compound & space group & system & functional & remark & mean atomic volume [Å³ per atom] & experimental value \\
\hline
theta-Al2O3 & C2/m & - & r2SCAN meta-GGA & - & 9.4 & volume = 9.37 Å³/atom (diffraction) \\
β-WSi2 & - & -0.5% [1-100] uniaxial strain & GGA-PBEsol & - & 13.3 & unstrained WSi2 (I4/mmm): volume = 13.48 Å³/atom (diffraction) \\
CaZn7O8 & P3m1 & - & rigid-ion Morse (force field) & - & 12.3 & - \\
Zr2Co3Al & R-3m & - & r2SCAN meta-GGA & - & 14.2 & - \\
CaMgHfZrN4 & P2/m & - & PET-OMat-S (machine-learned potential) & - & 12.5 & - \\
Ta3AlC2 & P63/mmc & at a pressure of 8 GPa & TM & - & 12.7 & Ta3AlC2 (P63/mmc) at ambient pressure: volume = 13.32 Å³/atom (293 K, diffraction) \\
scheelite-type HfSiO4 & I41/a & - & r2SCAN meta-GGA & - & 9.7 & HfSiO4 (I41/amd): volume = 10.73 Å³/atom (diffraction) \\
Sc3Y2N5 & Immm & - & GGA-PBEsol & - & 12.4 & - \\
MgHg5Se4Te2 & P3m1 & - & r2SCAN meta-GGA & - & 31.0 & - \\
InGa2AlAs4 & Pmm2 & +0.8% biaxial strain in the (001) plane & r2SCAN meta-GGA & - & 24.3 & - \\
CuSiSO2 & Pmc21 & at a pressure of 1 GPa & rVV10 & - & 14.3 & - \\
NaO & P63/mmc & - & SevenNet-l3i5 (machine-learned potential) & - & 12.9 & NaO (P-62m): volume = 12.48 Å³/atom (diffraction) \\
Sr2Mn2OSe2F2 & I4/mmm & - & GGA-PBEsol & - & 17.2 & - \\
tetragonal LaNbO4 & - & -1.5% [001] uniaxial strain & r2SCAN meta-GGA & - & 14.0 & unstrained LaNbO4 (C2/c): volume = 13.95 Å³/atom (diffraction) \\
PdAgO2 & Pmmm & -1% biaxial strain in the (001) plane & MACE-MPA-0 (machine-learned potential) & - & 13.8 & - \\
KIrTe2 & P63/mmc & - & r2SCAN meta-GGA & - & 28.3 & - \\
Cs2ZnSiTe4 & I-42m & - & ωB97X & - & 38.5 & - \\
half-Heusler TiIrAs & - & at a pressure of 4 GPa & DFT-LDA & - & 16.3 & - \\
AgHg2GaTe4 & I-42m & - & HSE06 hybrid DFT & - & 33.1 & - \\
In4GaBSb6 & C222 & - & PET-OMat-S (machine-learned potential) & - & 31.9 & - \\
ordered In0.75Al0.25As0.75Sb0.25 & Pmm2 & - & GGA-PBEsol & - & 28.3 & - \\
VPt3Zn2 & P4/mmm & - & r2SCAN meta-GGA & - & 14.1 & - \\
InGa2AlAs3P & Cm & - & r2SCAN meta-GGA & - & 23.5 & - \\
ordered BaZn0.5Cd1.5Ge2 & C222 & - & r2SCAN meta-GGA & - & 24.3 & - \\
ordered Rb0.5K0.5LiSe & P4mm & - & PBEsol+D3(BJ) & - & 23.4 & - \\
AgAu2In & P4/mmm & - & r2SCAN meta-GGA & - & 18.4 & - \\
Ga2InAsSb2 & Imm2 & +3% uniaxial strain along [001] & r2SCAN meta-GGA & - & 29.1 & - \\
Sr2MnO3 & Immm & +1% uniaxial strain along [010] & SevenNet-0 (machine-learned potential) & - & 15.8 & - \\
NbWTiO9 & P3m1 & - & r2SCAN meta-GGA & doubtful & 14.4 & - \\
Ti3VAl2C2 & P3m1 & - & OFR2 & - & 13.2 & - \\
Sb4Se3 & R-3m & - & rVV10 & - & 29.7 & - \\
ordered PbS0.25Se0.5Te0.25 & P2/m & under biaxial strain of -1.6% in the (001) plane & r2SCAN meta-GGA & - & 29.7 & - \\